Simulation summary

GGA-PBEsol predicts that hexagonal diamond Si (P63/mmc) has a calculated E_gap of 0.29 eV. When it is measured, the band gap is 1.2 eV (4-layer polytype, optical transmission).

PBE+SOC predicts that a sheet of TaS2 has a calculated E_gap of 0.00 eV.

HSE06@PBE gives ordered In0.75Ga0.25Se (P3m1, #156) (-1% equibiaxial strain in (10-10)) a calculated E_gap of 0.85 eV.

GGA-PBEsol gives ordered CrP0.5As0.5 (P-6m2, #187) (at a pressure of 1.5 GPa) a calculated E_gap of 0.00 eV.

GGA-PBEsol gives Hf2TiO6 (P-3m1) (at 10 GPa) a calculated E_gap of 1.94 eV.

GGA-PBE predicts that MnCoOS (Cm, #8) (+2% axial strain along [010] at fixed cross-section) has a calculated E_gap of 0.00 eV.

SCAN gives ScIr6AsP3 (P-6, #174) a calculated E_gap of 0.00 eV.

optB86b-vdW predicts that HfCoGa5 (P4/mmm, #123) (+1% equibiaxial strain in (001)) has a calculated E_gap of 0.00 eV.

GW (G₀W₀@PBE) gives Al2SeS (P-6m2) (on the lattice of Ga2SeS) a calculated E_gap of 1.94 eV.

HSE06@PBE gives In2Ga6TeSe7 (P3m1, #156) a calculated E_gap of 1.01 eV.

rev-vdW-DF2 predicts that ordered Zr0.5Ti0.5Si (Pmn2_1, #31) (+1% equibiaxial strain in (001), other strain components zero) has a calculated E_gap of 0.00 eV.

HSE gives rhombohedral BiFeO3 (R3c, #161) (+0.75% equibiaxial strain in (0001)) a calculated E_gap of 3.28 eV.

r2SCAN+rVV10 predicts that Sc4InAl2GaN8 (P2/m) (+2% uniaxial strain along [010], other dimensions held) has a calculated E_gap of 1.26 eV.

GGA-PBEsol predicts that Ti3Ta3Al2C4 (P-3m1) (+2.4% biaxial strain in the (0001) plane) has a calculated E_gap of 0.00 eV.

HSE gives ZnSiN2 (P-6m2, #187) a calculated E_gap of 0.00 eV.

PBE0 predicts that Pb3SnTi2O9 (Cm, #8) has a calculated E_gap of 4.28 eV.

GGA-PBE predicts that SnGe2SiO8 (C2/m, #12) has a calculated E_gap of 1.88 eV.

HSE06@PBE gives B3 AlP a calculated E_gap of 2.36 eV. As measured, AlP (F-43m) has a band gap of 2.52 eV (0 K, indirect).

GGA-PBEsol gives LiGaO2 (Imma, #74) a calculated E_gap of 0.89 eV. As measured, LiGaO2 (Pna21) has a band gap of 5.2 eV.

GGA-PBE predicts that Ba2ZrPbO6 (P4/mmm, #123) (remark: doubtful) has a calculated E_gap of 1.28 eV.

GGA-PBEsol gives NiAuSi4 (P4/mmm, #123) (at a pressure of 6 GPa) a calculated E_gap of 0.00 eV.

GGA-PBEsol predicts that TlInV2O6 (R-3, #148) (R-3 configuration, 100% heteroatomic pairs) has a calculated E_gap of 1.12 eV.

GFN1-xTB (tight binding) gives GeSi2N4 (Imma, #74) (+1.6% equibiaxial strain in (001)) a calculated E_gap of 1.23 eV.

GGA-PBEsol predicts that SnZrN2 (Ima2) has a calculated E_gap of 1.36 eV.

HSE predicts that AlBP2 (P-3m1) has a calculated E_gap of 0.00 eV.

HSE predicts that ottemannite Sn2S3 (Pnma, #62) has a calculated E_gap of 1.09 eV. In the lab, it shows a band gap of 1.14 eV (powder, optical measurement).

GGA-PBEsol predicts that In5N3As2 (I-4m2) has a calculated E_gap of 0.00 eV.

GW (G₀W₀@PBE) gives HfO2 (P4_2/nmc, #137) (+2% equibiaxial strain in (110)) a calculated E_gap of 6.28 eV. When unstrained HfO2 (phase not stated) is measured, the band gap is 5.8 eV (approximate value).

GLLB-SC gives Sn3GeSi2N8 (Pm, #6) a calculated E_gap of 2.53 eV.

GGA-PBE gives Ti3PtSi4 (Pm, #6) (-1.5% equibiaxial strain in (001)) a calculated E_gap of 0.00 eV.

HSE06@PBE gives GaB7P8 (Pmm2, #25) a calculated E_gap of 0.93 eV.

LDA (VWN) predicts that LiInO2 (I41/amd) (+2% uniaxial strain along [001], other dimensions held) has a calculated E_gap of 1.83 eV. In the lab, unstrained LiInO2 (tetragonal, I41/amd) shows a band gap of 4.0 eV (powder, UV-vis diffuse reflectance).